Computed values

orthorhombic PtSi [Pnma], (100) surface, 8.5 Å film by PET-OMAD-S (machine-learned potential) → surface energy 1.65 J/m2
ordered Mg0.5Hg0.5O [P3m1], (11-20) facet, 6.7 Å thick film by DFT-PBEsol → surface energy 0.44 J/m2
Bi2O2Se [I4/mmm], arsenic substitutional on selenium, 1/5 substitution by DFT (LDA) (remark: doubtful) → net spin moment of the cell 0.991 μB
ZrSnS2Se2 [P2/m], 2D form, 3L by r2SCAN+rVV10 (remark: doubtful) → density of states within about 0.2 eV of the Fermi level 0.080 states/eV per atom
Ta2NbC3 [Immm], (001) facet, 4.7 Å thick film by DFT-PBEsol → mean distance to the nearest neighbour 2.168 Å, distance between the film's outermost nuclei 3.175 Å, shortest distance between two atoms 2.112 Å
ordered Ga0.8Al0.2As [Cm], (11-20) facet, 4.0 Å thick film by HSE06@PBE → ionization energy 5.70 eV
WGe2 [I4/mmm] by RPBE → density of states within about 0.2 eV of the Fermi level 0.264 states/eV per atom, mean Fermi velocity 4.663 10⁵ m/s
Sn3N4 [P31c], sulfur substitutional on nitrogen (site 4 of 4), 1/16 substitution by DFT-PBEsol → substitution energy -0.14 eV
ordered InTe0.25Se0.25S0.5 [Cm] by SevenNet-l3i5+D3(BJ) (machine-learned potential) → volume 29.8 Å³/atom
ordered NbAs0.5P0.5 [Imm2], (010) facet, 5.1 Å thick film by WC → density of states within about 0.2 eV of the Fermi level 1.021 states/eV per atom
3R-WS2 [R3m], sheet, 3 layers by HSE06@PBE (remark: doubtful) → electron affinity 3.57 eV
CaCl2 [Fm-3m], (111) facet, 7.6 Å thick film by SCAN (remark: doubtful: it includes the strain energy of another functional's geometry) → surface energy 0.23 J/m2
CuO, (101) film, about 8 Å thick, with S for the outermost O by DFT-PBEsol → density of states within about 0.2 eV of the Fermi level 0.432 states/eV per atom, spin polarisation near the Fermi level 5.96 %, largest spin moment on one atom 0.311 μB
LaSH [P4/nmm] by DFT-r2SCAN → hole mass (harmonic mean over directions) 0.504 m_e
PtGa, (001) slab, roughly 8 Å in thickness, outermost Pt sites occupied by In by DFT-PBE → mean distance to the nearest neighbour 2.618 Å, height between the outermost atoms 7.500 Å, distance from a replaced site to the nearest atom of the rest of the film 2.837 Å
ordered Ge1.5Si1.5N4 [P-6], neutral germanium-on-silicon antisite, 28-atom supercell, elemental reference states by PET-OMat-S (machine-learned potential) → formation energy 2.50 eV
HfNbO4 [I41/amd] by DFT-PBE → formation energy -2.83 eV/atom
ordered GeS0.5Se0.5 [Pmc21], 2D form, 1L nanosheet by vdW-DF-cx → ionization energy 4.69 eV; vs experiment: GeS0.5Se0.5 (alloy, Pnma): ionisation energy = 5.6 eV (XPS)
In7Bi [P-6m2], Pb substituting for In (site 3 of 3), 7.14% Pb by DFT-PBEsol (remark: doubtful: differences from other cells or methods may come from unequal k-meshes, smearings or other settings) → lattice constant a 6.777 Å, lattice constant c 5.382 Å, mean distance from the doped site to its 12 nearest neighbours 3.364 Å, change in volume per atom 0.849 %
LuTaO4 [C2/m] by SevenNet-0 (machine-learned potential) → shear modulus (Hill average) 45.88 GPa, Young's modulus (Hill average) 125.0 GPa, Poisson's ratio (Hill average) 0.362, longitudinal speed of sound in a polycrystal 5.229 km/s, transverse speed of sound in a polycrystal 2.430 km/s, elastic Debye temperature 330.7 K
BaAg2TiS4 [I222], (010) facet, 7.0 Å thick film by DFT-r2SCAN → surface energy 0.26 J/m2
face-centered cubic Pd, neutral nitrogen interstitial defect, 27-atom supercell, elemental reference states by DFT-r2SCAN → formation energy 1.33 eV
ordered Hf0.5Ti0.5Si2 [F222], neutral titanium vacancy, 36-atom supercell, elemental reference states by PET-MAD-S 1.6 (machine-learned potential) → formation energy 4.41 eV
TiCrH [Amm2], (110) facet, 7.5 Å thick film by DFT-PBEsol (remark: doubtful) → work function 3.60 eV
Hf2Ge [I4/mcm], neutral germanium vacancy, cell size N_atoms = 24 by revPBE → density of states within about 0.4 eV of the Fermi level 0.527 states/eV per atom
LuScNi2Sb2 [R3m] by DFT-PBE (remark: doubtful: it includes the strain energy of another functional's geometry) → formation energy -0.84 eV/atom
ordered In0.5Ga0.5N [Cm], neutral gallium vacancy (site 2 of 3), 36-atom supercell, elemental reference states by DFT (LDA) (remark: doubtful: it includes the strain energy of another functional's geometry) → formation energy 7.59 eV
ReNCl4 [I4], neutral oxygen interstitial defect, 24-atom supercell, elemental reference states by DFT-PBEsol (remark: doubtful: it includes the strain energy of another functional's geometry) → formation energy 0.21 eV
ordered Sn0.75Si0.25C [P-43m], neutral oxygen interstitial defect, 32-atom supercell, elemental reference states by DFT-PBE → formation energy -0.70 eV
BaNCSCl [P21/m], (010) facet, 11.4 Å thick film by optB86b-vdW (remark: doubtful: it includes the strain energy of another functional's geometry) → surface energy 0.44 J/m2
CoPdSi2 [P21] by DFT-PBEsol → formation energy -0.52 eV/atom
fcc Mg, (311) facet, 5.4 Å thick film by DFT-PBEsol (remark: doubtful) → density of states within about 0.2 eV of the Fermi level 0.723 states/eV per atom